Formula; Symmetry; System; Theory; Remark; Result; measured
Cs₂Ga₆Ge₃Te₁₄(0001) surface; P-3m1, trigonal; -; r²SCAN+rVV10; -; surface energy 0.3 J/m2; -
Li₅SbTe; I4₁md, tetragonal; -; r²SCAN+rVV10; -; volume 20 Å³/atom; -
LiInS2; Pnnm; -; HSE; -; calculated band gap 2.0 eV; LiInS2 (Pna21): band gap 3.56 eV (295 K, optical transmittance)
K₃TmSb₂; Ibam, orthorhombic; start: r²SCAN; GW (G₀W₀@r²SCAN); 4f levels left out; calculated band gap 2.1 eV; -
ordered W₄.₇₅Mo₀.₂₅Si; Pmmm, orthorhombic; -; r²SCAN; -; "shear modulus 135.3 GPa; Young's modulus 352 GPa"; -
CoPdGa₂; Fm-3m, cubic; -; r²SCAN; -; bulk modulus 147 GPa; -
C₂NF₃; Pnma, orthorhombic; -; HSE06+D3; -; calculated band gap 9.2 eV; -
quartz-type BPO4; P3121; -; r²SCAN; -; bulk modulus 96 GPa; BPO4 (I-4): bulk modulus 56 GPa (powder, high-pressure X-ray diffraction)
Ge₂WO₅; C2, monoclinic; -; r²SCAN; -; magnetic moment 0.0 μB/atom; -
FeGa₂Sn; C222₁, orthorhombic; -; r²SCAN; -; volume 18 Å³/atom; -
ZnSi2O5; Cmme; -; r²SCAN; -; volume 15 Å³/atom; -
MgCu2Ag; R-3; -; r²SCAN; -; "density 7.19 g/cm³; energy above competing phases 23 meV/atom; cohesive energy 3.18 eV/atom; states at Fermi level 0.30 per eV per atom"; -
Y₃MoN₅; Pnma, orthorhombic; -; r²SCAN; -; volume 15 Å³/atom; -
Rb₄MoS₅; P2₁, monoclinic; -; r²SCAN; -; volume 36 Å³/atom; -
Hf2Nb2Fe7Rh; R3m; double counting: fixed, bands: r2scan, kelvin: 600; r²SCAN+DMFT at 600 K with a fixed double counting, paramagnetic; -; "paramagnet's gap by DMFT 0.0 eV; paramagnet's largest lasting local moment along one axis by DMFT 0.84 μB; largest instantaneous local moment along one axis by DMFT 1.99 μB"; -
Ca₃CuNi₂N₃; Cccm, orthorhombic; double counting: fixed, bands: r2scan, kelvin: 600; r²SCAN+DMFT at 600 K with a fixed double counting, paramagnetic; -; "paramagnet's gap by DMFT 0.0 eV; paramagnet's largest lasting local moment along one axis by DMFT 0.47 μB; largest instantaneous local moment along one axis by DMFT 1.06 μB"; -